Computed values

MgNiFe4O8 in F-43m, No. 216 by GGA-PBEsol → V/N 9 Å³ per atom
VC in P-6m2, No. 187, biaxially strained by +2% in the (0001) plane by LDA → V/N 9 Å³ per atom; vs measured: unstrained VC (Fm-3m): volume = 9.14 Å³/atom (diffraction)
TaWN2 in P3m1, +3% biaxial strain in the (11-20) plane by PET-OMat-S (machine-learned potential) → V/N 13 Å³ per atom
In2NP in P-4m2 by GGA-PBEsol → V/N 20 Å³ per atom
ordered W0.5Mo0.5S2 in P-6m2, No. 187, under an applied pressure of 0.5 GPa by SevenNet-0+D3(BJ) (machine-learned potential) → V/N 17 Å³ per atom
InGaSeTe in R3m, No. 160, biaxially strained by -1.2% in the (0001) plane by PET-OMat-S+D3(BJ) (machine-learned potential) → V/N 29 Å³ per atom
PtCu3 in Pm-3m by GGA-PBEsol → V/N 12 Å³ per atom
ordered KCl0.8I0.2 in R-3m, No. 166 by GGA-PBEsol → V/N 33 Å³ per atom
4H-SiC in P63mc by RPBE → V/N 11 Å³ per atom; vs measured: SiC (51-layer polytype, R3m): volume = 10.34 Å³/atom (diffraction)
Fe2CoMn in R3m, No. 160, biaxially strained by -0.5% in the (0001) plane by GGA-PBE (remark: doubtful) → V/N 11 Å³ per atom
Ta2W3CN4 in Amm2, No. 38, +0.5% strain applied along the [001] axis by GGA-PBEsol → V/N 10 Å³ per atom
Ca3PCl3 perovskite by PET-OMat-S (machine-learned potential) → V/N 27 Å³ per atom; vs measured: volume = 26.22 Å³/atom (diffraction)
CdHgZn2S4 in P1, P1 order with 58% unlike pairs by Stillinger-Weber (force field) → V/N 22 Å³ per atom
wurtzite ZnTe by PBE+D3(BJ) → V/N 28 Å³ per atom; vs measured: volume = 27.59 Å³/atom (diffraction)
GaB3N2P2 in Cm by PBE+D3(BJ) → V/N 11 Å³ per atom
Sn2GeSiO8 in C2, +1.5% biaxial strain in the (100) plane by GGA-PBEsol → V/N 16 Å³ per atom